{"formula": "rock-salt InN", "sg": "Fm-3m", "xc": "LDA", "remark": "doubtful: it includes the strain energy of another functional's geometry", "ΔH_f [eV per atom]": 0.02, "experiment": "InN (P63mc): formation enthalpy = -4.8 kcal/mol (298 K)"}
{"formula": "Na3TaNb2O9", "sg": "P-3m1", "xc": "PBE", "remark": "doubtful", "CBM effective mass [m0]": 0.41}
{"formula": "GeSnO4", "sg": "Cmmm", "xc": "SevenNet-l3i5 (machine-learned potential)", "average volume per atom [Å³/atom]": 11.2}
{"formula": "2H delafossite copper indium oxide(11-20) slab", "case": "t_film = 5.0 Å", "xc": "r2SCAN+rVV10", "IP [eV]": 4.56}
{"formula": "tetragonal SnSrP(110) slab", "sg": "#129", "case": "t_film = 9.2 Å", "xc": "PBEsol", "D(E) averaged from about 0.2 eV below to about 0.2 eV above E_F [states/eV per atom]": 0.237}
{"formula": "rhombohedral Si2GeSn(11-20) slab", "sg": "#160", "case": "H-capped slab of thickness 6.2 Å", "xc": "PBE", "IP [eV]": 4.76}
{"formula": "trigonal SnInAg", "sg": "#156", "xc": "PBEsol", "remark": "without LO-TO splitting", "highest optical phonon frequency at Γ [1/cm]": 140}
{"formula": "CaCd2P2", "sg": "P-3m1", "case": "(11-20) surface, 6.4 Å film", "xc": "PBE+D3", "E_vac − E_CBM [eV]": 3.79}
{"formula": "3R-MoSSe", "case": "atomically thin sheet, 2-layer", "xc": "LDA", "calculated E_g [eV]": 0.72, "experiment": "MoSSe (P3m1): optical gap = 1.78 eV (film, 1 layer, 0 K, photoluminescence of the neutral exciton)"}
{"formula": "CuAu-type GaInP2", "xc": "PET-MAD-S 1.6+D3(BJ) (machine-learned potential)", "bulk modulus B_0 [GPa]": 74}
{"formula": "GaAlBi2", "sg": "P3m1", "xc": "SevenNet-l3i5 (machine-learned potential)", "average volume per atom [Å³/atom]": 33.5}
{"formula": "monoclinic Mo4S5TeSe2", "sg": "#6", "xc": "r²SCAN", "hole effective mass (harmonic mean over directions) [m0]": 0.846}
{"formula": "HfZrWMo3", "sg": "R3m", "case": "Re substituting for Mo, 1 in 12", "xc": "PET-OMat-S (machine-learned potential)", "energy of substitution [eV]": -0.53}
{"formula": "tetragonal ReNCl4 (rhenium nitride tetrachloride)", "sg": "#79", "case": "neutral Vac_Re, supercell size: 24 atoms", "xc": "HSE06@PBE", "remark": "doubtful", "calculated max. energy gap near E_F [eV]": 1.075}
{"formula": "rhombohedral InSbSe3", "sg": "#160", "xc": "MS2", "calculated minimum direct band gap [eV]": 0.514, "experiment": "InSbSe3 (Pnma): band gap = 0.92 eV (optical measurement)"}
{"formula": "orthorhombic SnSiO4(010) slab", "sg": "#65", "case": "t_film = 12.9 Å", "xc": "PW91", "E_vac − E_CBM [eV]": 5.78}
{"formula": "rhombohedral Sc2Se2Te", "sg": "#166", "xc": "rVV10", "average volume per atom [Å³/atom]": 26.9}
{"formula": "tetragonal ScSi2TaO8", "sg": "#119", "case": "Sb_Si (site 2 of 2), site fraction 1/6", "xc": "PBEsol", "total magnetization of the cell [μ_B]": 1, "maximum local spin moment [μ_B]": 0.127}
{"formula": "tetragonal La2Sb(100) slab", "sg": "#139", "case": "t_film = 4.7 Å", "xc": "PBE", "surface energy γ [J/m²]": 0.78}
{"formula": "Pt2Ni6GeSi3", "sg": "Pm", "case": "neutral Ni vacancy (site 1 of 6), 24-atom cell", "xc": "PBEsol", "average displacement of first-nearest-neighbor atoms away from the defect site [Å]": -0.030, "largest host-atom relaxation distance [Å]": 0.114}
{"formula": "trigonal PdNa2C2", "sg": "#164", "xc": "mBJ", "calculated max. energy gap near E_F [eV]": 1.276, "calculated energy gap between occupied and unoccupied states [eV]": 1.276, "experiment": "smallest direct gap = 2.09 eV (powder, diffuse reflectance)"}
{"formula": "trigonal Rh3Si2", "sg": "#164", "case": "neutral Vac_Rh (11-fold site), Si-rich case, periodic cell with 30 atoms", "xc": "PBEsol", "E_f [eV]": 1.11}
{"formula": "hexagonal Al2SSe", "sg": "#187", "xc": "LDA", "bulk modulus B_0 [GPa]": 34}
{"formula": "hexagonal MnBi (manganese bismuth)", "sg": "#194", "case": "(10-10)-oriented surface, t_film = 11.0 Å", "xc": "PBEsol", "D(E) averaged from about 0.2 eV below to about 0.2 eV above E_F [states/eV per atom]": 0.567, "maximum local spin moment [μ_B]": 3.404}
{"formula": "rhombohedral GaIn2ScO6", "sg": "#146", "xc": "SevenNet-0 (machine-learned potential)", "VRH shear modulus G [GPa]": 58.90, "polycrystalline Young's modulus (Hill) [GPa]": 157.7, "elastic modulus C11 [GPa]": 267.2, "elastic modulus C12 [GPa]": 147.2, "elastic modulus C13 [GPa]": 111.3, "elastic modulus C33 [GPa]": 212.8}
{"formula": "monoclinic Zn3MgO4(010) slab", "sg": "#8", "case": "t_film = 6.5 Å", "xc": "PBE+D3", "IP [eV]": 5.89}
{"formula": "orthorhombic copper germanium selenide", "sg": "#44", "xc": "PBEsol", "D(E) averaged from about 0.2 eV below to about 0.2 eV above E_F [states/eV per atom]": 0.149}
{"formula": "monoclinic W3NbS5Se3", "sg": "#8", "case": "neutral S_Se (next to 3 W), 24-atom cell, chemical potentials of the pure elements", "xc": "PET-MAD-S 1.6 (machine-learned potential)", "remark": "doubtful: it includes the strain energy of another functional's geometry", "E_f [eV]": -0.52}
{"formula": "tetragonal Ru4NbTaTi2", "sg": "#123", "xc": "PET-MAD-S 1.6 (machine-learned potential)", "ΔH_f [eV per atom]": -0.59}
{"formula": "tetragonal SnO2 (stannic oxide)", "sg": "#137", "case": "neutral Vac_O, supercell size: 24 atoms", "xc": "r²SCAN", "calculated max. energy gap near E_F [eV]": 1.672, "calculated energy gap between occupied and unoccupied states [eV]": 1.672, "experiment": "undoped SnO2 (phase not stated): band gap = 3.5 eV (before swift heavy ion irradiation)"}
{"formula": "orthorhombic CoSBr", "sg": "#59", "case": "atomically thin sheet, 2-layer", "xc": "rVV10", "mean distance to the closest neighbouring atom [Å]": 2.319, "geometric thickness (center to center of the outermost atoms) [Å]": 13.34, "average layer-to-layer distance [Å]": 7.859}
{"formula": "theta-Al2O3", "sg": "C2/m", "case": "Si substituting for Al (6-fold site), 1 in 12", "xc": "PBEsol", "energy of substitution [eV]": 4.33}